Calculated properties

With DFT-PBEsol, we obtain for the (010) surface plane of HfNiGeSi (P2_1/m) (7.3 Å film) a work function φ of 4.47 eV.

Calculations on Co_Ni in Fe2PtNi (Cmmm) (25% Co) with DFT-PBE yield a density of states within about 0.4 eV of the Fermi energy of 0.842 states/eV per atom, a spin polarization around the Fermi energy of -47.92 %, a M_tot per cell of 26.55 μ_B and a highest spin moment of any atom of 2.734 μ_B.

Calculations on rock-salt ZrN (Fm-3m) with DFT (r2SCAN) yield a mean atomic volume of 12.1 Å³/atom. In the lab, it shows a volume of 11.99 Å³/atom (diffraction).

Calculations on the (001) surface of Ag (Fm-3m) (6.1 Å film) with DFT-PBE yield a surface energy γ of 0.84 J/m². Measurements on Ag (Fm-3m) find a mean surface energy of 1.14 J/m².

Calculations on a sheet of Sn3SSe5 (R3) (1 layer) with PBE+D3(BJ) yield a computed Eg (direct) of 1.223 eV. Experiment gives bulk Sn3SSe5 (alloy, P-3m1) an optical gap of 1.41 eV (300 K, piezoreflectance).

Calculations on a (001)-oriented slab of TiSi2 (about 7 Å thick, with Al for the outermost Si) with DFT-PBEsol yield a work function φ of 4.50 eV.

With MACE-MPA-0+D3(BJ) (machine-learned potential), we obtain for RbNiCl3 (P6_3/mmc) a mean atomic volume of 24.9 Å³/atom. In experiments on RbNiCl3 (P63/mmc), the volume is 24.74 Å³/atom (diffraction).

Calculations on TiO2 (Pnma) with optB86b-vdW yield a computed Eg (direct) of 3.236 eV. Experiment gives TiO2 (anatase, I41/amd) a smallest direct gap of 3.5 eV.